First-principles data

CoTeI (Pmmn) (under 3 GPa pressure) was studied in DFT-LDA, where its electronic density of states near the Fermi level (within about 0.2 eV) equals 0.606 states/eV per atom. β-indium(II) selenide (uniaxial strain ε = -1% along [11-20]) was studied in HSE06+D3 (remark: without LO-TO splitting), where its highest optical phonon frequency at Γ equals 231 cm-1. Experiment gives unstrained InSe (P63/mmc) a highest zone-centre phonon of 227 cm⁻¹ (micro-Raman at room temperature). Within WC, CuLi4NBrCl (Imm2) (+0.5% isotropic strain within the (010) plane) is found to have a theoretical E_g of 1.10 eV. WZr2 (C2/m) (fixed Ti2W cell) was studied in r²SCAN (remark: without LO-TO splitting), where its highest optical phonon frequency at Γ equals 248 cm-1. Within MACE-MPA-0 (machine-learned potential), Al5N2P2As (Imm2) (remark: doubtful: it relaxed to a cell whose proportions differ from the given one's by over 8%; without LO-TO splitting) is found to have a highest optical phonon frequency at Γ of 550 cm-1. LiCaAs (I4/mmm) was studied in GGA-PBEsol (remark: without LO-TO splitting), where its highest optical phonon frequency at Γ equals 361 cm-1. In2Sc3YN6 (P3m1) (+3% isotropic strain within the (10-10) plane) was studied in DFT-LDA, where its theoretical direct band gap equals 0.755 eV. ScSbSe (P4/nmm) was studied in SOGGA, where its bulk modulus B equals 64 GPa. Al3PtTa2 (P3m1) was studied in r2SCAN+SOC, where its average volume per atom equals 16.4 Å^3/atom. Within WC, B33 NiHf (Cmcm) is found to have an electronic density of states near the Fermi level (within about 0.2 eV) of 0.638 states/eV per atom and a mean magnitude of the group velocity on the Fermi surface of 3.334 10⁵ m/s. Within GGA-PBEsol, BaAu2Zn2 (I4/mmm) (remark: without LO-TO splitting) is found to have a highest optical phonon frequency at Γ of 155 cm-1. InSeH (P1) was studied in rev-vdW-DF2, where its lowest zone-centre optic mode frequency (negative when imaginary) equals -55.39 cm-1. Sn3Rh4Nb4Sb (P-43m) (-1% isotropic strain within the (111) plane) was studied in optB88-vdW, where its electronic density of states near the Fermi level (within about 0.4 eV) equals 0.888 states/eV per atom. Within MACE-MPA-0 (machine-learned potential), InPdTi (Cmcm) is found to have a bulk modulus B of 95 GPa. A15 SnV3 (uniaxial strain ε = -1.5% along [110]) was studied in r2SCAN+rVV10, where its electronic density of states near the Fermi level (within about 0.2 eV) equals 1.379 states/eV per atom, its energy difference ΔE with respect to the unstrained lattice equals 0.827 meV/atom and its axial stress under uniaxial loading (tensile positive) equals -0.854 GPa. Ti2Zr3Zn (P4/mmm) was studied in DFT-LDA, where its ΔE_f equals -0.05 eV/atom.